tetragonal CdCl2 (cadmium chloride) (space group I41/amd) by HSE06 hybrid DFT => calculated min. direct gap 4.78 eV; vs observed: CdCl2 (R-3m): band gap 6.4 eV (single crystal, near-normal-incidence reflectance)
orthorhombic W2O5Cl2 (space group Fmm2) by r²SCAN+D4 => crystallographic density Dx 5.37 g/cc, energy above the convex hull of competing phases 3 meV atom⁻¹
orthorhombic TbTh2Al7 (space group Cmmm) by r2SCAN meta-GGA => mean atomic volume 21.5 Å³/atom
ThCr2Si2-type LuIr2Si2 (space group I4/mmm) by r²SCAN+rVV10 => net magnetization 0.00 Bohr magnetons per atom
tetragonal UAu2Pb (space group I4/mmm) by r2SCAN meta-GGA => net magnetization 0.00 Bohr magnetons per atom
Nb3S7 (space group P-6), (0001) surface by DFT (PBE) => electron work function 5.90 eV
Cd displaced from its lattice site in AlP at +1% strain by PBEsol Born-Oppenheimer dynamics => minimum recoil energy for displacement 6.35 eV
orthorhombic PbHfO3 (lead hafnate) (space group Pna21) by HSE06 hybrid DFT => calculated band gap 3.88 eV; vs observed: PbHfO3 (perovskite, Pbam): band gap 3.4 eV (optical measurement)
Hf6SiBr12 (space group R-3) by r²SCAN+rVV10 => crystallographic density Dx 6.80 g/cc, cohesion energy 4.59 eV atom⁻¹
Hf2GaSb3 (space group P-4m2) by r²SCAN+rVV10 => net magnetization 0.00 Bohr magnetons per atom
orthorhombic Th2IrN3 (space group Immm), spin polarization neglected by r²SCAN+rVV10 => calculated band gap 0.00 eV
W2MoSe6 (space group Cmcm) by HSE06 hybrid DFT => calculated min. direct gap 1.59 eV
tetragonal ZnBeTe2 (space group I-42d) by HSE06 hybrid DFT => formation energy per atom -0.55 eV atom⁻¹
trigonal CuZrTe2 (space group P3m1) by r²SCAN+rVV10 => formation energy per atom -0.58 eV atom⁻¹
NaLi3Cl4 (space group Pm-3m) by HSE06 hybrid DFT => calculated band gap 7.30 eV
ZnO, doped with 10^20.7 cm⁻³ Li, grown at 400 °C with anion share 0.98 and 10^0 bar of hydrogen, annealed at 400 °C by HSE (33% exact exchange) defect energies in mass-action equations (remark: hydrogen from H2 or its compound with the anion, whichever gives it the lower chemical potential) => Fermi energy at 300 K 0.439 eV, common logarithm of the solubility per cubic centimeter 17.24, chemical-potential supersaturation 0.264 eV
monoclinic Cd3Sc2O6 (space group C2/m) by r2SCAN meta-GGA => net magnetization 0.00 Bohr magnetons per atom
ZnSe, doped with 10^20.7 cm⁻³ N, grown at 600 °C with anion share 0 and 10^0 bar of hydrogen, annealed at 600 °C by our DFT code (r²SCAN) => log₁₀ of the valence-band hole concentration in cm⁻³ 20.58, common logarithm of the solubility per cubic centimeter 19.48, chemical-potential supersaturation 0.213 eV
Au3In/Au(111) system under conditions of 300 °C and 100 Pa by RPBE => minimum energy change for swapping with a second-layer atom 0.20 eV, activation barrier for the O + H reaction 0.59 eV, energy barrier for the OH + H reaction 0.26 eV
rhombohedral RbCu2Si (space group R-3m), (0001) surface plane by r²SCAN+rVV10 => electron work function 1.78 eV
cubic Ba2PtTiO6 (space group Fm-3m), (210) surface plane by r2SCAN meta-GGA => electron work function 4.20 eV
trigonal BaZn2F6 (space group P-31m) by r2SCAN meta-GGA => calculated band gap 5.37 eV
hexagonal AcNiAl (space group P-62m), (11-21) surface plane, spin polarization neglected by r2SCAN meta-GGA => surface formation energy 1.00 J/m²
trigonal Mn3Si2Te6 (manganese silicon telluride) (space group P-31c) by r2SCAN meta-GGA => formation energy per atom -0.36 eV atom⁻¹
tetragonal Ti2CuCd (space group P4/mmm) by r2SCAN meta-GGA => mean atomic volume 16.4 Å³/atom
InP containing 2×10¹⁶ cadmium atoms/cm³ at a strain of +0.6% by VASP (PBEsol) => EB 36.1 meV, rms radius r_rms 2.81 nm
Tb3Ni2Cd3 (space group Amm2), (001) surface by learned potential, on a structure that it relaxed and DFT didn't => machine-learning force field (MLFF) adsorption energy ΔE_ads of H at a geometry relaxed only with the MLFF -0.41 eV, CH3 adsorption energy E_ads by machine-learned force field (MLFF-optimised geometry, not re-optimised with DFT) 1.10 eV, MLIP adsorption energy of H relative to that of CH3 (MLIP-relaxed structure, no DFT relaxation) -1.50 eV
Li3AlP2 (space group Cmce) by DD-r²SCANH => calculated band gap 2.62 eV; vs observed: band gap 2.45 eV (powder, UV-Vis reflectance)
langbeinite-type K2Mg2Be3F12 by r2SCAN meta-GGA => crystallographic density Dx 2.66 g/cc, energy above the convex hull of competing phases 1 meV atom⁻¹, cohesion energy 4.97 eV atom⁻¹
cubic CsKI2 (space group Fm-3m) by r²SCAN+rVV10 => net magnetization 0.00 Bohr magnetons per atom
Cs5C8 (space group R-3m) by r²SCAN+rVV10 => net magnetization 0.05 Bohr magnetons per atom
40 µm of 4H-GaN, doped to 2e15 cm⁻³ by DFT (PBEsol) => ΔE vs. binaries 3.4 meV atom⁻¹